InCu3Sb [P-6m2] was studied in r²SCAN+rVV10, where its density of states within about 0.2 eV of the Fermi level equals 0.363 states/eV per atom.
ZrGeO4 [Cmmm] (at 2 GPa) was studied in DFT-HSE06, where its calculated band gap equals 3.2 eV.
Within DFT-HSE06, WTaSi2As2 [P4mm] is found to have a calculated band gap of 0.0 eV.
Within DFT-r2SCAN, Al2Ag2STeSe2 [C2] is found to have a volume of 25 Å³ per atom.
GaTlSe2 [Pmn21] was studied in N12, where its formation energy equals -0.3 eV per atom.
Within MACE-MPA-0 (machine-learned potential), TaMg3N3 [Cmcm] (-1% biaxial strain in the (100) plane) is found to have an energy relative to the unstrained cell of 0.884 meV/atom and a mean in-plane stress, positive in tension of -1.097 GPa.
Within DFT-HSE06, ordered TiIn0.5Al0.5 [P4/mmm] (remark: doubtful: it includes the strain energy of another functional's geometry) is found to have a formation energy of -0.3 eV per atom.
Al5N2P2Sb [R3m] (+2.25% uniaxial strain along [11-20]) was studied in DFT-HSE06 (remark: doubtful), where its energy relative to the unstrained cell equals 1.472 meV/atom.
Within PET-OMAD-S (machine-learned potential), SnMgNa2Se4 [I-4] (remark: doubtful: it relaxed to a cell whose proportions differ from the given one's by over 8%) is found to have a volume of 29 Å³ per atom.
Within DFT-r2SCAN, half-Heusler PdTiGe (-1.5% biaxial strain in the (110) plane) is found to have a volume of 17 Å³ per atom. Experimentally, unstrained PdTiGe (P-62m) has a volume of 15.52 Å³/atom (293 K, diffraction).
PtGe2 [Fm-3m] (on the lattice of PtSn2) was studied in DFT-r2SCAN, where its lowest optical phonon at the zone centre (negative if imaginary) equals 70.92 cm⁻¹.
Within DFT-PBEsol, Ba2SeH2 [I4/mmm] is found to have an electron effective mass of 0.45 electron masses.